With TASK, we obtain for C$_{4}$H$_{10}$Se (space group P1, No. 1) (+1.5% (010) biaxial strain) a direction-averaged hole mass m$_{h}$ (harmonic mean) of 4.693 mₑ.
With PET-OMAD-S (machine-learned potential), we obtain for LaRuC$_{2}$ (space group Amm2, No. 38) an enthalpy of formation of -0.1 eV atom⁻¹.
Calculations on V3Mo3Ge2 (space group Pmm2) with AM05 yield a calculated E$_{g}$ of 0.0 eV.
When BaF2 (Fm-3m) is measured, the volume is 19.86 Å³/atom (diffraction). Calculations on barium difluoride (BaF$_{2}$) (space group P4/nmm, No. 129) with HISS yield a volume of 18 A^3/atom.
When unstrained HgSe (F-43m) is measured, the volume is 27.98 Å³/atom (diffraction). With r2SCAN, we obtain for mercury(II) selenide (HgSe) (space group P3$_{2}$21, No. 154) (+1.6% strain applied along the [1$\bar{1}$00] axis) a volume of 28 A^3/atom.
Calculations on MgLaIrGe2 (space group I-4m2) (+3.6% uniaxial strain along [001], other dimensions held) with HSE06 yield an electronic density of states near the Fermi level (within about 0.2 eV) of 0.323 states/eV per atom, an energy difference ΔE with respect to the unstrained lattice of 14.38 meV per atom and a uniaxial normal stress (compression negative) of 6.231 GPa.
With PET-MAD-S 1.6 (machine-learned potential), we obtain for BaZrAs2 (space group P63/mmc) (+0.5% biaxial strain in the (10-10) plane) an energy difference ΔE with respect to the unstrained lattice of 0.614 meV per atom and a ⟨σ$_{∥}$⟩ (tension positive) of 0.698 GPa.
With PBEsol, we obtain for Ba$_{2}$Co$_{3}$P$_{3}$ (space group Immm, No. 71) an electronic density of states near the Fermi level (within about 0.4 eV) of 0.876 states/eV per atom, an electron spin polarization in an energy window around E$_{F}$ of -8.22 % and a highest spin moment of any atom of 0.841 μ_B.
Calculations on tetragonal Sn$_{2}$Co$_{4}$CuMn (space group P4/mmm) (+1.5% equibiaxial strain in (001)) with HISS (remark: doubtful: it relaxed to a cell whose proportions differ from the given one's by over 8%) yield a calculated E$_{g}$ of 0.0 eV.
Experiment gives FePt3 (Pm-3m) an ordered moment of 3.3 μB (for Fe). With WC, we obtain for FePt$_{3}$ (space group P4/mmm, No. 123) (remark: not the ground state) an electronic density of states near the Fermi level (within about 0.2 eV) of 1.093 states/eV per atom, a Fermi velocity averaged over the Fermi surface of 3.975 10⁵ m/s, an electron spin polarization in an energy window around E$_{F}$ of 7.16 %, a highest spin moment of any atom of 2.871 μ_B and a μ$_{orb}$ of the most magnetic element of 0.081 μ_B.
Calculations on Ni$_{7}$Au$_{2}$ (space group P$\bar{6}$2m, No. 189) with MACE-MPA-0 (machine-learned potential) (remark: without LO-TO splitting) yield a highest Γ-point phonon frequency of 274 cm-1.
With WC, we obtain for CrNiSn (space group F-43m) (remark: not the ground state) a magnetic moment per atom of 0.7 μB/atom.
Calculations on Ta$_{7}$Co (space group Pm$\bar{3}$, No. 200) with SevenNet-0 (machine-learned potential) yield a volume of 18 A^3/atom.
With WC, we obtain for Mg$_{3}$TeSe$_{2}$ (space group Immm, No. 71) (+1% (010) biaxial strain) a volume of 23 A^3/atom.
With PBEsol, we obtain for Fe$_{8}$Pd$_{3}$Pt$_{2}$Ni$_{3}$ (space group Amm2, No. 38) an electronic density of states near the Fermi level (within about 0.4 eV) of 0.762 states/eV per atom, an electron spin polarization in an energy window around E$_{F}$ of -44.44 % and a highest spin moment of any atom of 2.824 μ_B.
With PBEsol+DMFT, we obtain for MnAl$_{3}$ (space group P4$_{2}$/mnm, No. 136) (+1.6% (001) biaxial strain) a largest lasting magnetic moment of any d shell in the paramagnetic regime of 0.824 μ_B, a largest instantaneous d-shell moment m$_{inst}$ of 2.017 μ_B and a quasiparticle mass enhancement of 1.909.